DFT results

According to GFN1-xTB (tight binding), WMo2ReS8 (space group P-6m2) (remark: doubtful: it relaxed to a cell whose proportions differ from the given one's by over 8%) has a volume per atom of 17.5 A^3/atom.
According to DFT-r2SCAN, TiZrSe4 (space group P2/c) has a volume per atom of 25.2 A^3/atom. As measured, TiZrSe4 (P2/m) has a volume of 23.13 Å³/atom (diffraction).
According to PET-OMat-S (machine-learned potential), CoCsCl3 (space group P63/mmc) has a volume per atom of 28.5 A^3/atom. Experimentally, it has a volume of 27.09 Å³/atom (diffraction).
According to PET-OMat-S (machine-learned potential), θ-CuAl2 has a volume per atom of 14.9 A^3/atom. As measured, CuAl2 (I4/mcm) has a volume of 14.96 Å³/atom (diffraction).
According to PBE+D3(BJ), ReWS3Te (space group P3m1) has a volume per atom of 18.6 A^3/atom.
At the GFN1-xTB (tight binding) level, Al5GaAs6 (space group Pmm2) (+2% uniaxial strain along [010]) shows a volume per atom of 22.2 A^3/atom.
According to DFT-PBE, 3R-RhCuO2 has a volume per atom of 12.1 A^3/atom. In experiments on RhCuO2 (R-3m), the volume is 11.71 Å³/atom (diffraction).
At the DFT-PBE level, SiO2 (space group P6322) (at 8 GPa) shows a volume per atom of 13.8 A^3/atom. In the lab, SiO2 (P3221) at ambient pressure shows a volume of 12.57 Å³/atom (diffraction).
According to DFT-PBE, rutile-type IrO2 (+1% biaxial strain in the (110) plane) has a volume per atom of 11.0 A^3/atom. Experimentally, unstrained IrO2 (P42/mnm) has a volume of 10.68 Å³/atom (diffraction).
At the DFT-PBE level, TlSc2 (space group P63/mmc) shows a volume per atom of 23.4 A^3/atom.
According to vdW-DF, PbF2 (space group Fm-3m) (+2.4% biaxial strain in the (001) plane) has a volume per atom of 19.2 A^3/atom. In experiments on unstrained PbF2 (Fm-3m), the volume is 17.46 Å³/atom (diffraction).
According to DFT (LDA), γ-GaSe (space group R3m) (-2% biaxial strain in the (0001) plane) has a volume per atom of 22.8 A^3/atom. Measurements on unstrained GaSe (P63/mmc) find a volume of 24.24 Å³/atom (diffraction).
At the DFT-r2SCAN level, VNb2N3 (space group Immm) (remark: doubtful) shows a volume per atom of 10.3 A^3/atom.
According to DFT (LDA), Zr2SnCGe2 (space group P3m1) has a volume per atom of 20.5 A^3/atom.
At the PET-OMat-S (machine-learned potential) level, ThSi2 (space group I41/amd) shows a volume per atom of 20.5 A^3/atom. Experimentally, it has a volume of 20.35 Å³/atom (diffraction).
At the DFT-r2SCAN level, C14 Ru2Sc (+2.25% biaxial strain in the (10-10) plane) shows a volume per atom of 16.5 A^3/atom.
According to DFT-PBE, theta-TaN (space group P-6m2) has a volume per atom of 10.8 A^3/atom. As measured, it has a volume of 10.78 Å³/atom (diffraction).
According to DFT-PBEsol, MnMgS2 (space group R3m) (remark: not the ground state) has a volume per atom of 21.8 A^3/atom.
According to DFT (LDA), AlInO3 (space group R3m) (+0.8% uniaxial strain along [0001]) has a volume per atom of 10.7 A^3/atom.
According to DFT-PBEsol, AlHgO2 (space group R-3m) has a volume per atom of 11.6 A^3/atom.
According to optB88-vdW, MoSTe (space group R3m) has a volume per atom of 22.1 A^3/atom.
According to PBE+D4, AlGa4As4Sb (space group Imm2) (-1.2% uniaxial strain along [001]) has a volume per atom of 23.8 A^3/atom.
At the PET-OMat-S (machine-learned potential) level, Ag3Mg5 (space group Amm2) shows a volume per atom of 19.6 A^3/atom.
At the DFT (LDA) level, Ge2SbScTe5 (space group P3m1) (+2.4% biaxial strain in the (0001) plane) shows a volume per atom of 28.6 A^3/atom.